Calculated properties

We ran r²SCAN on AgAu3O6 (silver gold oxide) (P1) and found that its average volume per atom is 13 A^3/atom.
We ran r²SCAN on Y2Os3Si (P63/mmc) and found that its average volume per atom is 18 A^3/atom.
When CaCo2O4 (calcium cobalt oxide) (P2/m) is calculated with r2SCAN+rVV10, the average volume per atom is 10 A^3/atom.
We ran r2SCAN0 on Ca9Hg11O20 (calcium mercury oxide) (P-1) and found that its average volume per atom is 18 A^3/atom.
We ran r2SCAN+U on HoCuO3 (holmium copper oxide) (Pnma) and found that its average volume per atom is 11 A^3/atom.
When SbSc2Se (Pmmn) is calculated with r²SCAN, the average volume per atom is 23 A^3/atom.
We ran r²SCAN on C14 Mn2Ta and found that its average volume per atom is 14 A^3/atom. As measured, it has a volume of 13.26 Å³/atom (diffraction).
We ran revTPSS on TaV2Si6 (tantalum vanadium silicide) (C222) and found that its average volume per atom is 13 A^3/atom.
When Y2Cu9Zn8 intermetallic (R-3m) is calculated with r²SCAN, the average volume per atom is 14 A^3/atom.
When MgCo (Fd-3m) is calculated with r²SCAN, the average volume per atom is 15 A^3/atom. Measurements on it find a volume of 15.57 Å³/atom (diffraction).
When Sn3Ge (tin germanide) (Pna2_1) is calculated with r²SCAN, the average volume per atom is 32 A^3/atom.
When LiCd2AlTe4 (lithium cadmium aluminum telluride) (Pmn2_1) is calculated with r2SCAN+rVV10, the average volume per atom is 32 A^3/atom.